Calculations on Al2Si2O7 (P21/c) with r²SCAN yield a bulk modulus of 150 GPa.
Calculations on InK3O3 (C2/m, No. 12) with r²SCAN yield a bulk modulus of 37 GPa.
Calculations on Zr16Cd5Ga5N8 (P-6m2) with r²SCAN yield a bulk modulus of 135 GPa.
With r2SCAN+rVV10, we obtain for Al6CrO12 (R-3, No. 148) a bulk modulus of 245 GPa.
Calculations on GeMn6 (C2/m, No. 12) with r²SCAN yield a bulk modulus of 85 GPa.
Calculations on Al5As3S3 (Pc, No. 7) with r2SCAN+rVV10 yield a bulk modulus of 55 GPa.
With r2SCAN+rVV10, we obtain for Cs2CuTaSe4 (P2/c) a bulk modulus of 18 GPa.
With r²SCAN, we obtain for MnNi2Pt3 (P-3m1) a bulk modulus of 201 GPa.
With r2SCAN+rVV10, we obtain for Cs2HgS4Sn (P-1, No. 2) a bulk modulus of 11 GPa.
With r2SCAN+rVV10, we obtain for NiAs-type TiSb (P63/mmc) a bulk modulus of 98 GPa.
Calculations on ISbZn2 (I-42d, No. 122) with r2SCAN+rVV10 yield a bulk modulus of 35 GPa.
Calculations on HfSSe (P3m1, No. 156) with r²SCAN yield a bulk modulus of 26 GPa.
Calculations on Ag2As2Si (I-42d, No. 122) with r2SCAN+rVV10 yield a bulk modulus of 82 GPa.
Calculations on Mg2O3V (Immm, No. 71) with r²SCAN yield a bulk modulus of 175 GPa.
With r²SCAN, we obtain for MnN2Ti (I41/amd, No. 141) a bulk modulus of 219 GPa.
With r2SCAN+rVV10, we obtain for AsFO2 (Cc, No. 9) a bulk modulus of 64 GPa.
Calculations on CePt8 (R32, No. 155) with r²SCAN yield a bulk modulus of 220 GPa.
Calculations on O15Ta2V4 (P4/n, No. 85) with r²SCAN yield a bulk modulus of 46 GPa.
Calculations on Fe2Ni7 (P-31m, No. 162) with r²SCAN yield a bulk modulus of 207 GPa.
With r²SCAN, we obtain for K2S6Ta3 (P63/mcm, No. 193) a bulk modulus of 67 GPa.
With r²SCAN, we obtain for Tl2Ti2O5 (C2/m) a bulk modulus of 72 GPa.
With r²SCAN, we obtain for CHfZr (F-43m, No. 216) a bulk modulus of 142 GPa.
With r²SCAN, we obtain for CsVO2(SO4) (Pbcm) a bulk modulus of 21 GPa.
With r²SCAN, we obtain for Ruddlesden-Popper strontium orthostannate (I4/mmm, No. 139) a bulk modulus of 126 GPa. As measured, Sr2SnO4 (I4/mmm) has a bulk modulus of 122 GPa (powder, synchrotron XRD in a diamond anvil cell).